Computed values

When CsLaCdTe3 (Cmcm) is calculated with r2SCAN, averaged at 300 K, the average effective mass of holes is 0.78 m_0. We ran r2SCAN+rVV10 on Zr3N2S2Cl2 (No. 164) and found that its net spin moment is 0.00 μB/atom. When La2Mn2O3Se2 (No. 139) is calculated with DFT-r2SCAN, the maximum atomic magnetic moment μ_max is 3.92 μ_B, the saturation magnetisation μ_0M_s is 0.00 T and the min(E_non-FM) − E_FM is -172 meV per magnetic atom. Measurements on it find an ordered moment of 4.5 μB (tetragonal layered, for Mn, neutron powder diffraction). When MoFeP (molybdenum iron phosphide) (No. 62) is calculated with DFT-PBE, the cell volume per atom is 12.1 Å^3/atom. We ran r2SCAN+rVV10 on Sr2ZrCl8 (P-1) and found that its heat of formation is -2.54 eV atom⁻¹. We ran DFT-r2SCAN on BaCaSi (barium calcium silicide) (No. 62) and found that its cell volume per atom is 33.1 Å^3/atom. When Al2SiO2N2 (P21/m) is calculated with DFT-PBE, the net spin moment is 0.00 μB/atom. We ran DFT-r2SCAN on Ag2MnWO6 (silver manganese tungsten oxide) (No. 225) and found that its cell volume per atom is 11.0 Å^3/atom. When BaMgHgP2 (barium magnesium mercury phosphide) (No. 156) is calculated with r2SCAN+rVV10, the volumetric mass density is 5.65 g cm⁻³ and the E_coh is 3.21 eV atom⁻¹. We ran DFT-r2SCAN on Li2ZnGeO4 (No. 31) and found that its heat of formation is -2.04 eV atom⁻¹. When orthorhombic PbF2 is calculated with the Bethe-Salpeter equation (on r2SCAN's bands), the BSE binding energy of the lowest singlet exciton is 0.783 eV, the energy offset ΔE of the lowest optically bright exciton from the lowest singlet state is 0.000 meV, the total oscillator strength of the lowest bright exciton is 0.25 per nm³, the oscillator strength f of the lowest-energy bright exciton, maximized over light polarization is 0.8 per nm³ and the E(S_1) − E(T_1) is 428.6 meV. When NaLi2AlH6 (R3) is calculated with DFT-r2SCAN, the net spin moment is 0.00 μB/atom. When AgTaTe3 (Cmcm) is calculated with DFT-r2SCAN, the cell volume per atom is 26.2 Å^3/atom. We ran r2SCAN+U on Ba2FeTaO6 (barium iron tantalum oxide) (No. 225) and found that its volumetric mass density is 7.54 g cm⁻³ and its energy above the lowest-energy combination of other phases is -56 meV/atom. We ran DFT-r2SCAN on FeCu3Sb2 (iron copper antimonide) (No. 122) and found that its volumetric mass density is 7.40 g cm⁻³, its energy above the lowest-energy combination of other phases is 203 meV/atom, its E_coh is 3.37 eV atom⁻¹ and its electronic DOS g(E_F) is 0.26 per eV per atom. We ran DFT-r2SCAN on FeCo3 (P4/mmm) and found that its cell volume per atom is 11.2 Å^3/atom. We ran DFT-r2SCAN on intermetallic Ni2ZnAl (No. 123) and found that its maximum atomic magnetic moment μ_max is 0.21 μ_B, its saturation magnetisation μ_0M_s is 0.00 T, its absolute DOS spin polarization at E_F is 0.0 % and its min(E_non-FM) − E_FM is -0.6 meV per magnetic atom. When Na2Mn5F12 (P1) is calculated with DFT-r2SCAN, the volumetric mass density is 3.49 g cm⁻³ and the E_coh is 4.39 eV atom⁻¹. We ran r2SCAN+rVV10 on KBe2ReN4 (potassium beryllium rhenium nitride) (No. 143) and found that its cell volume per atom is 16.0 Å^3/atom. When MnNi6GeTe (No. 63) is calculated with r2SCAN+rVV10, the heat of formation is -0.23 eV atom⁻¹. When MnHfO3 (manganese hafnium oxide) (No. 33) is calculated with r2SCAN+U, the volumetric mass density is 7.96 g cm⁻³ and the energy above the lowest-energy combination of other phases is 37 meV/atom. When Li2AuCl3 (lithium gold chloride) (No. 12) is calculated with DFT-HSE06, the calculated smallest direct band-gap energy E_g,dir is 4.37 eV. When HgMnO3 (R-3c) is calculated with DFT-PBE, the cell volume per atom is 10.9 Å^3/atom. When intermetallic IrSn (No. 198) is calculated with DFT-PBE, the calculated energy band gap is 0.00 eV.